With PET-MAD-S 1.6 (machine-learned potential), we obtain for Mg2HgZn2Te5 in Imm2 (remark: without LO-TO splitting) a highest phonon wavenumber at q = 0 (without LO–TO splitting) of 277 cm⁻¹.
Calculations on PdAu3Sn6 in #14 with r2SCAN (remark: without LO-TO splitting) yield a highest phonon wavenumber at q = 0 (without LO–TO splitting) of 181 cm⁻¹.
Calculations on ScAuSnS2Se in #63 with PET-MAD-S 1.6 (machine-learned potential) (remark: without LO-TO splitting) yield a highest phonon wavenumber at q = 0 (without LO–TO splitting) of 332 cm⁻¹.
With PBEsol, we obtain for Co2PtTe6 in #162 (remark: without LO-TO splitting) a highest phonon wavenumber at q = 0 (without LO–TO splitting) of 244 cm⁻¹.
Calculations on Ni6In2C in #225 with PBEsol (remark: without LO-TO splitting) yield a highest phonon wavenumber at q = 0 (without LO–TO splitting) of 633 cm⁻¹.
In experiments on AgSO4 (beta, monoclinic CuSO4-related, P21/c), the highest zone-centre phonon is 1184 cm⁻¹ (powder, Raman spectroscopy). Calculations on AgSO4 in #82 with PBEsol (remark: without LO-TO splitting) yield a highest phonon wavenumber at q = 0 (without LO–TO splitting) of 1012 cm⁻¹.
Calculations on Ge4S2SeTe in #160 with PBEsol (remark: without LO-TO splitting) yield a highest phonon wavenumber at q = 0 (without LO–TO splitting) of 248 cm⁻¹.
In the lab, BiSbSe2Te (alloy, R-3m) shows a highest zone-centre phonon of 186.6 cm⁻¹ (5 K, Raman). Calculations on BiSbSe2Te in #11 with rVV10 (remark: without LO-TO splitting) yield a highest phonon wavenumber at q = 0 (without LO–TO splitting) of 169 cm⁻¹.